First-principles data

HSE06 hybrid DFT gives Ge3CO8 (C2, monoclinic) a computed lowest direct bandgap of 5.901 eV.
HSE06 hybrid DFT predicts that Al7AsSb6 (R3m, rhombohedral) has a computed lowest direct bandgap of 1.068 eV.
HSE06 hybrid DFT predicts that Al2GaAs3 (P3m1, trigonal) (biaxially strained by +2% in the (10-10) plane) has a computed lowest direct bandgap of 1.727 eV.
r²SCAN0 predicts that SrO2 (strontium peroxide) (Cmcm, orthorhombic) (fixed CaO2 cell) has a computed lowest direct bandgap of 6.254 eV.
HSE06+D3 predicts that InSe (indium monoselenide) (C2/m, monoclinic) (uniaxial [001] strain of -4.5%, laterally clamped) has a computed lowest direct bandgap of 2.021 eV, a strain-induced change in total energy of 4.023 meV/atom and an applied uniaxial stress (σ > 0 for tension) of -1.123 GPa. In experiments on unstrained InSe (rhombohedral, R3m), the smallest direct gap is 1.35 eV.
HSE06 hybrid DFT gives perovskite lanthanum indate (-2.25% uniaxial deformation along [100]) a computed lowest direct bandgap of 4.370 eV, a strain-induced change in total energy of 3.703 meV/atom and an applied uniaxial stress (σ > 0 for tension) of -3.725 GPa.
DFT-LDA predicts that InBN2 (P-4m2, tetragonal) (at 3 GPa) has a computed lowest direct bandgap of 0.832 eV.
GW (G0W0 from PBEsol) predicts that GeBi4Te7 (P-3m1, trigonal) has a computed lowest direct bandgap of 0.782 eV. When GeBi4Te7 (P-3m1) is measured, the band gap is 0.22 eV (0 K, intrinsic conductivity against temperature).
DD-PBE0 predicts that VTlK2Se4 (I-42m, tetragonal) (+2% uniaxial deformation along [001]) has a computed lowest direct bandgap of 2.441 eV.
QSGW gives zinc-blende BeS (F-43m) (-2% biaxial strain in the (110) plane) a computed lowest direct bandgap of 7.665 eV.
SCAN+rVV10 gives ZnBe3Te4 (P-43m, cubic) a computed lowest direct bandgap of 2.133 eV.
HSE06 hybrid DFT predicts that Al3Ga2P2Sb3 (R3m, rhombohedral) (at 3 GPa) has a computed lowest direct bandgap of 1.111 eV.
r2SCAN meta-GGA predicts that Bi2RbNaO4 (C2, monoclinic) has a computed lowest direct bandgap of 2.493 eV.
MVS gives MgSe2 (Pnnm) a computed lowest direct bandgap of 1.888 eV.
HSE06 hybrid DFT gives Pb7MgSSe7 (P3m1, trigonal) (remark: doubtful: the cells may differ in a second way, such as a distortion that only some of them made, so their differences needn't come from the stated change) a computed lowest direct bandgap of 1.767 eV.
WC gives Al4NP2As (P-4m2) a computed lowest direct bandgap of 0.873 eV.
PBE0 gives scheelite-type yttrium orthovanadate (I41/a, tetragonal) (+2% uniaxial deformation along [001]) a computed lowest direct bandgap of 5.172 eV. When unstrained YVO4 (I41/amd) is measured, the optical gap is 4.0 eV (approximate absorption edge).
r²SCAN+D4+SOC gives CdZnHgMgTe4 (Cm, monoclinic) a computed lowest direct bandgap of 0.785 eV.
r2SCAN meta-GGA gives ZnMg5O6 (P-3m1, trigonal) a computed lowest direct bandgap of 4.287 eV.
SCAN0 gives InLiSeTe (R3m, rhombohedral) a computed lowest direct bandgap of 2.807 eV.
r²SCANh predicts that ZnMg3O4 (P-6m2, hexagonal) (uniaxial [11-20] strain of +3%, laterally clamped) has a computed lowest direct bandgap of 4.095 eV.
HISS gives Al2GaIn2N5 (I-4m2, tetragonal) a computed lowest direct bandgap of 2.916 eV.
GW (G0W0 from r²SCAN) predicts that AlSc2Y2N5 (R-3m, rhombohedral) has a computed lowest direct bandgap of 2.055 eV.
DFT (PBEsol) predicts that cristobalite-type PNO (I212121, orthorhombic) has a computed lowest direct bandgap of 5.552 eV.
CAM-B3LYP gives ZnSnP2 (zinc tin phosphide) (P-4m2, tetragonal) (biaxially strained by +1.6% in the (001) plane) a computed lowest direct bandgap of 3.586 eV. Experiment gives unstrained ZnSnP2 (I-42d) a band gap of 1.68 eV.
HSE06 hybrid DFT predicts that ScAlN2 (R-3m) (+2% biaxial strain in the (0001) plane) has a computed lowest direct bandgap of 2.857 eV.
HSE06+D3 gives Li2H6PtO6 (P-3, trigonal) (biaxially strained by -1.5% in the (0001) plane) a computed lowest direct bandgap of 4.639 eV, a strain-induced change in total energy of 1.771 meV/atom and a ⟨σ∥⟩ (tension positive) of -2.068 GPa.
DSH predicts that IrTaSi (F-43m, cubic) (uniaxial [111] strain of -4.5%, laterally clamped) has a computed lowest direct bandgap of 1.703 eV.
TPSSh gives Ga2BP3 (P3m1, trigonal) a computed lowest direct bandgap of 1.609 eV.
GW (G0W0 from PBE) gives LaLi2AgP2 (P-3m1, trigonal) (fixed NaLi2LaP2 cell) a computed lowest direct bandgap of 0.705 eV.
DFT-LDA predicts that Ba4P2FBr (P2/m) has a computed lowest direct bandgap of 0.915 eV.
evGW0@r²SCAN gives GaO (gallium monoxide) (Immm, orthorhombic) (at 4 GPa) a computed lowest direct bandgap of 4.108 eV.